Computed values

- orthorhombic B2SbP (Pmc21, No. 26): DFT-PBEsol E_form 0.05 eV per atom
- monoclinic CdHgMg4S2Te3Se (Cm, No. 8), 2 + 2 superlattice: DFT-r2SCAN volume per atom 29.2 A^3/atom
- monoclinic U2BiSbTe2 (P21/m, No. 11), 2 + 2 superlattice: AM05 magnetic moment per atom 0.84 μB per atom
- orthorhombic ordered TaAs0.5P0.5 (Pmm2, No. 25), 4 + 4 superlattice: DFT-r2SCAN calculated electronic band gap 0.00 eV
- Cr3Si-type Mo3Sn: DFT-HSE06 D(E) averaged from about 0.4 eV below to about 0.4 eV above EF 0.459 states/eV per atom
- orthorhombic HfSiC2 (Pmc21, No. 26): WC (remark: doubtful: it includes the strain energy of another functional's geometry) E_form -0.18 eV per atom
- reidite (ZrSiO4) (I41/a): DFT-r2SCAN volume per atom 9.9 A^3/atom; vs experiment: volume = 10.09 Å³/atom (diffraction)
- hexagonal LaCmBr3Cl3 (P-6, No. 174), 1 + 1 superlattice: DFT-r2SCAN largest local magnetic moment (spin contribution) 6.539 Bohr magnetons
- beta-CuCNS (R3m, No. 160): DFT-PBEsol reciprocal of the direction-averaged inverse hole effective mass 0.632 mₑ
- cubic TaW (Pm-3m, No. 221): DFT (LDA) volume per atom 16.1 A^3/atom
- ZrTaCo (Fmmm): PBEsol+DMFT calculated electronic band gap 0.00 eV
- Ca2CdZnS4 (Pmm2): DFT-HSE06 density 3.006 g cm⁻³, mean nearest-neighbor separation 2.509 Å, lattice parameter a 4.195 Å, b-axis lattice constant 8.434 Å, cell parameter along the c axis 6.029 Å, mean separation ⟨d⟩ between sulfur and its 4 closest neighbors 2.593 Å
- monoclinic ordered Sr0.5Ca0.5IrO3 (C2/m, No. 12), 2 + 2 superlattice: HSEsol calculated electronic band gap 0.00 eV
- cubic Zr6PtPd (Pm-3, No. 200): DFT-PBEsol D(E) averaged from about 0.4 eV below to about 0.4 eV above EF 1.111 states/eV per atom
- SrCeN2 (R-3m): SCAN+rVV10 (remark: doubtful: it includes the strain energy of another functional's geometry) E_form -1.50 eV per atom
- cubic Y3TiO (Pm-3m, No. 221): DFT-HSE06 (remark: doubtful: it includes the strain energy of another functional's geometry) E_form -1.11 eV per atom
- orthorhombic SrCuO2 (Cmcm, No. 63): PBEsol+DMFT largest lasting magnetic moment of any d shell in the paramagnetic regime 0.794 Bohr magnetons, largest instantaneous d-electron local moment 0.922 Bohr magnetons
- tetragonal HfMn2As2 (I4/mmm, No. 139): PBEsol+DMFT calculated electronic band gap 0.00 eV
- Mo3Cd (Pm-3n): DFT-HSE06 calculated electronic band gap 0.00 eV
- orthorhombic IrCo3 (Imm2, No. 44): r2SCAN+rVV10 magnetic moment per atom 1.48 μB per atom
- orthorhombic AgCu2 (Cmcm, No. 63): EAM (force field) (remark: doubtful: it relaxed to a cell whose proportions differ from the given one's by over 8%) volume per atom 14.0 A^3/atom
- Ni4CuAu (P-3m1), 1 + 1 superlattice: DFT-PBEsol E_form 0.15 eV per atom
- trigonal Rh2Ag (P-3m1, No. 164): revTPSS volume per atom 14.5 A^3/atom
- rhombohedral PtWSe4 (R-3m, No. 166), 1 + 1 superlattice: DFT (LDA) D(E) averaged from about 0.4 eV below to about 0.4 eV above EF 0.340 states/eV per atom